Calculated properties

Within optB86b-vdW, intermetallic ZrPd2Zn in P6_3/mmc, #194 is found to have a volume per atom of 16.9 Å^3/atom.

Within PET-MAD-S 1.6+D3(BJ) (machine-learned potential), orthorhombic SiSe2 in Ibam (at 1 GPa) is found to have a volume per atom of 26.3 Å^3/atom. As measured, SiSe2 (Ibam) at ambient pressure has a volume of 28.28 Å³/atom (diffraction).

Within r2SCAN meta-GGA, Ba2Ir2CoRhB4 in C222, #21 is found to have a volume per atom of 17.1 Å^3/atom.

Within PBEsol+SOC, intermetallic MoIr in P4/mmm, #123 is found to have a volume per atom of 14.5 Å^3/atom. In experiments on MoIr (Pmma), the volume is 14.64 Å³/atom (diffraction).

α-Sr2VO4 in I4/mmm, #139 was studied in DFT (PBEsol), where its volume per atom equals 12.8 Å^3/atom. Experiment gives Sr2VO4 (I4/mmm) a volume of 13.22 Å³/atom (diffraction).

InSiS3 in P-31m (+0.5% biaxial strain in the (0001) plane) was studied in rVV10, where its volume per atom equals 22.6 Å^3/atom.

ordered Zr0.5Ti1.5Ta in P4/mmm, #123 was studied in HSE06 hybrid DFT, where its volume per atom equals 18.7 Å^3/atom.

Within PBEsol+U, KGaTe2 (potassium gallium telluride) in I-42d, #122 is found to have a volume per atom of 35.3 Å^3/atom.

Within HSE06 hybrid DFT, YZrSb (yttrium zirconium antimonide) in P4/nmm, #129 is found to have a volume per atom of 25.3 Å^3/atom.

Ta2Ti2CN in P-3m1, #164 was studied in HSE06 hybrid DFT, where its volume per atom equals 13.0 Å^3/atom.

Within r2SCAN+D3(BJ), ZrTi2Te6 (zirconium titanium telluride) in P-31m, #162 is found to have a volume per atom of 28.3 Å^3/atom.

Within r2SCAN+SOC, CuInSTe in I212121 is found to have a volume per atom of 25.5 Å^3/atom.

intermetallic CoPt8 in I4/mmm, #139 was studied in HISS (remark: doubtful), where its volume per atom equals 14.9 Å^3/atom.

Within rev-vdW-DF2, Cu2CdGeTe2Se2 in Fmm2 is found to have a volume per atom of 26.8 Å^3/atom.

Pd3PtNi4Ge2Si2 in I4mm, #107 was studied in r2SCAN+rVV10, where its volume per atom equals 12.9 Å^3/atom.

ordered Cs0.5K2.5Bi in P3m1, #156 was studied in DFT (PBEsol), where its volume per atom equals 46.1 Å^3/atom.

Within HSE06 hybrid DFT, SrSe3 in Pc is found to have a volume per atom of 29.2 Å^3/atom.

Ca2SrBr6 in P-62m was studied in Hartree-Fock, where its volume per atom equals 32.3 Å^3/atom.

Within vdW-DF2, TiMoSi2C4 in P3m1 (at 8 GPa) is found to have a volume per atom of 11.9 Å^3/atom.

MgZn2Sn2Se5 (magnesium zinc tin selenide) in R3m, #160 was studied in HSE06 hybrid DFT, where its volume per atom equals 22.5 Å^3/atom.

Within PET-MAD-S 1.6 (machine-learned potential), Y2ScInN4 in P4mm (-2% biaxial strain in the (001) plane) is found to have a volume per atom of 13.1 Å^3/atom.

ordered Mg0.5Zn0.5O in P-4m2, #115 was studied in rigid-ion Morse (force field), where its volume per atom equals 11.9 Å^3/atom.

TlHBr2 in I4/mcm, #140 was studied in MACE-MPA-0 (machine-learned potential), where its volume per atom equals 30.5 Å^3/atom.

Within r2SCAN+D3(BJ), Pt3S4Te2 in C2/m, #12 is found to have a volume per atom of 21.9 Å^3/atom.